Computed values

Mg₂RhH₅ (#107)
functional: r2SCAN+rVV10
formation energy: -0.38 eV per atom

LiZnN (F-43m)
functional: the RPA on formation and cohesion (on PBE's orbitals)
formation energy by the RPA: -0.37 eV per atom
cohesive energy by the RPA: 2.82 eV per atom
measured: formation enthalpy -137 kJ/mol (powder, high-temperature oxide melt drop solution calorimetry)

K₂NiCoCl₆ (#164)
functional: r2SCAN+U+rVV10
volume: 23.5 Å³ per atom

Rh₂PbBi (#187)
functional: DFT-r2SCAN
volume: 20.8 Å³ per atom

Hg2SeO2F2 (P2/c)
functional: r2SCAN+rVV10
formation energy: -1.08 eV per atom

TaW₂Ni₂C₃ (#139)
functional: DFT-r2SCAN
volume: 10.7 Å³ per atom

LiFe(PO₄)(OH) (#2)
functional: spin-polarised G₀W₀@r2SCAN (with PBEsol+U's spin-orbit coupling added)
splitting of the conduction edge between the spins by G0W0 from r2SCAN with spin-orbit coupling: 0.00 eV
band gap by G0W0 from r2SCAN with spin-orbit coupling: 4.12 eV
margin from the conduction edge up to the lowest empty d level by G0W0 from r2SCAN with spin-orbit coupling: 0.00 eV

MnPd₂N (#139)
functional: DFT-PBE
volume: 12.5 Å³ per atom